| Compound | Space group | Case | experimental value | Method | Remark | Result |
|---|---|---|---|---|---|---|
| monoclinic Cd$_{3}$Ga$_{2}$SnO$_{8}$ | Cm | (001) plane strained biaxially by +1.2% | - | r²SCAN+rVV10 | - | calculated E$_{gap}$ 1.0 eV |
| In2ScGaO6 | P-6m2 | - | - | PBEsol | doubtful | harmonic average of the effective mass of holes over crystal directions 1.673 m₀ |
| monoclinic Sc$_{4}$Se$_{3}$Te$_{3}$ | C2/m | - | - | rev-vdW-DF2 | - | V/N 27 Å³ per atom |
| PbSe | Fm-3m | on the lattice of CaSe | unstrained PbSe (Fm-3m): band gap = 0.26 eV (295 K, optical absorption edge) | PBEsol | - | calculated E$_{gap}$ 0.0 eV |
| monoclinic GeSiCSn | Cm | (100) plane strained biaxially by -0.75% | - | LDA | - | V/N 18 Å³ per atom |
| Bi2Te3 | - | sheet, +3% uniaxial strain along a shortest lattice vector | - | GLLB-SC | - | effective mass of electrons 0.11 m₀ |
| Li2GeMoO6 | R-3 | at 6 GPa | - | r²SCAN | - | volumetric strain -3.228 % |
| Mn2NiCdSb2 | R3m, rhombohedral | - | - | MACE-MPA-0 (machine-learned potential) | - | ΔE$_{f}$ 0.1 eV/atom |
| moissanite-6H (SiC) | - | initialized in form 2 of P63mc | volume = 10.36 Å³/atom (6-layer polytype, diffraction) | PBEsol | - | V/N 10 Å³ per atom |
| orthorhombic Pb$_{2}$SbNbO$_{6}$ | Pmm2 | - | - | WC | - | calculated minimum direct band gap 1.163 eV |
| trigonal Hf$_{4}$ZrSe$_{10}$ | P$\bar{3}$m1 | - | - | LDA | - | calculated minimum direct band gap 1.024 eV |
| tetragonal YSc$_{2}$InN$_{4}$ | I$\bar{4}$m2 | (001) plane strained biaxially by -0.75% | - | r²SCAN | doubtful | direction-averaged optical dielectric constant 8.925; directionally averaged long-wavelength refractive index 2.988 |